DFT results

According to PET-OMat-S (machine-learned potential), monoclinic Ag-Cu-Al compound Ag2Cu3Al5 [C2/m] has a shear modulus (Hill average) of 39.04 GPa, a Young's modulus (Hill average) of 103.1 GPa, a Poisson's ratio (Hill average) of 0.320, a longitudinal speed of sound in a polycrystal of 5.045 km/s, a transverse speed of sound in a polycrystal of 2.595 km/s and an elastic Debye temperature of 347.0 K.

At the PBE+D3 level, the (110) surface of zinc-blende InSb [F-43m] (7.0 Å film) shows an ionization potential of 4.60 eV. Measurements on the (110) surface of InSb (F-43m) find an ionisation energy of 4.77 eV (single crystal, (110) face, 300 K, p-type, 5e14 cm-3, photoelectric emission).

At the DFT (PBE) level, monoclinic ordered Hf0.5Zr0.5N [C2/m] shows a lattice constant a of 10.71 Å, a lattice constant b of 3.232 Å, a lattice constant c of 5.607 Å, a density of 10.35 g/cm³, a mean distance to the nearest neighbour of 2.271 Å and a β of the conventional cell of 100.1 °.

According to DFT (PBE), the (001) facet of marcasite CrSb2 (7.9 Å thick) has a net moment of 1.08 μB per atom.

At the DFT (PBEsol) level, InGaAl4As6 [C222] shows a volume of 23.7 Å³ per atom.

At the DFT (PBEsol) level, the (001) surface of ZnS [P42/mnm] (3.8 Å film) shows an ionization potential of 6.48 eV. In the lab, ZnS (phase not stated) shows an ionisation energy of 7.5 eV (photothreshold).

According to DFT (PBEsol), triclinic SnGeSi2O8 [P1] (remark: doubtful) has a hole mass (harmonic mean over directions) of 1.958 m_e.

According to r²SCAN+rVV10, a nanosheet of trigonal TlGaSeTe [P-3m1] (1-layer slab) (remark: doubtful) has a work function of 4.98 eV.

At the DFT-LDA level, a Cl(S) center (site 3 of 3) in trigonal Hf2ZrS3Se3 [P3m1] (substitution level 1/12) (remark: doubtful) shows a net spin moment of the cell of 0.000 μB and a largest spin moment on one atom of 0.000 μB.

According to r2SCAN meta-GGA, a Ta(Hf) center (site 1 of 2) in monoclinic hafnium tungsten carbide (Hf3W3C5) [Cm] (11.1% Ta-doped) has a lattice constant a of 5.466 Å, a lattice constant b of 9.448 Å, a lattice constant c of 5.475 Å, a mean distance from the doped site to its 5 nearest neighbours of 2.201 Å and a change in volume per atom of -0.701 %.

According to r²SCAN+SOC, tetragonal rubidium palladium mercury iodide (Rb2PdHgI6) [I4/mmm] (remark: doubtful: it includes the strain energy of another functional's geometry) has an energy of formation of -1.00 eV per atom.

At the SCAN level, rhombohedral vanadium antimonide (V3Sb2) [R-3m] (remark: doubtful: it includes the strain energy of another functional's geometry) shows an energy of formation of -0.22 eV per atom.

At the SevenNet-l3i5 (machine-learned potential) level, monoclinic scandium aluminum oxide (ScAlO3) [Cm] shows a volume of 11.0 Å³ per atom. In the lab, ScAlO3 (Pnma) shows a volume of 9.30 Å³/atom (293 K, diffraction).

According to DFT (PBE), an In(Ga) center in monoclinic ordered Ga0.25Al0.75As [Pm] (substitution level 1/4) has a lattice constant a of 6.685 Å, a lattice constant b of 4.065 Å, a lattice constant c of 7.037 Å, a mean distance from the doped site to its 4 nearest neighbours of 2.640 Å and a change in volume per atom of 1.323 %.

According to CHGNet 0.3.0 (machine-learned potential), orthorhombic BAl2P2As [Imm2] has a volume of 18.4 Å³ per atom.

At the r2SCAN meta-GGA level, a neutral V(Cu) center in triclinic copper tin fluoride (CuSnF6) [P-1] (32-atom supercell, elemental reference states) (remark: doubtful: it includes the strain energy of another functional's geometry) shows a defect formation energy of 5.44 eV.

At the RPBE level, the (001) facet of beta-Co (19.0 Å thick) shows a density of states within about 0.2 eV of the Fermi level of 1.124 states/eV per atom, a spin polarisation near the Fermi level of -75.02 % and a largest spin moment on one atom of 1.844 μB.

At the r2SCAN meta-GGA level, a neutral In vacancy (site 2 of 2) in Ni6In2BiSb [P2] (30-atom cell, from the pure elements) (remark: doubtful: it includes the strain energy of another functional's geometry) shows a defect formation energy of 2.62 eV.

According to rev-vdW-DF2, Bi substituting for Te (site 3 of 3) in Mo2SeTe3 [P3m1] (1 in 12) has a computed widest gap near the Fermi level of 0.304 eV and a computed gap between filled and empty levels of 0.000 eV.

According to DFT (PBE), tetragonal K-Ca-Bi compound K5Ca2Bi3 [I4/mmm] has a bulk modulus of 16 GPa.

According to DFT (PBE), rhombohedral palladium platinum selenide (Pd3PtSe8) [R-3] has a computed band gap of 0.00 eV.

According to DFT (PBE), the (11-20) facet of trigonal Al2NP [P3m1] (6.9 Å thick) has an electron affinity of 3.74 eV.

At the DFT (PBE) level, the (100) surface of CoCu [C2/m] (4.1 Å film) shows a work function of 4.76 eV.

At the DFT-LDA level, a neutral Sn(i) center in tetragonal Cs2SnBrI5 [I4mm] (36-atom supercell, elemental reference states) (remark: doubtful: it includes the strain energy of another functional's geometry) shows a defect formation energy of -0.77 eV.

According to r2SCAN meta-GGA, a (11-20) surface slab of KO3Br (thickness t ≈ 12 Å) has an electron affinity of 2.19 eV.

According to PBEsol+D3, GeSi2C2Sn [Cm] (remark: doubtful: it includes the strain energy of another functional's geometry) has an energy of formation of 0.31 eV per atom.

At the r2SCAN meta-GGA level, rock salt InSe shows a density of states within about 0.2 eV of the Fermi level of 0.496 states/eV per atom and a mean Fermi velocity of 8.265 10⁵ m/s.

According to revPBE, a (110) surface slab of Fe-Rh compound FeRh (≈10 Å thick, Fe → Mn substitution at the outermost Fe sites) has a density of states within about 0.2 eV of the Fermi level of 0.945 states/eV per atom, a spin polarisation near the Fermi level of -26.22 % and a largest spin moment on one atom of 3.673 μB.

At the DFT (PBEsol) level, a neutral V(Ge) center in orthorhombic GeSi2N4 [Imma] (28-atom supercell, elemental reference states) shows a defect formation energy of 7.10 eV.

At the r2SCAN meta-GGA level, Ta3Nb2CrN6 [P3] shows a net moment of 0.11 μB per atom.

According to r²SCAN+D3(BJ)-ATM+SOC, Au2Cu2InSn3 [P3m1] has a density of states within about 0.4 eV of the Fermi level of 0.293 states/eV per atom.

At the optB88-vdW level, the (010) surface of TaNb3AsP3 [Cm] (6.7 Å film) shows a computed band gap of 0.00 eV.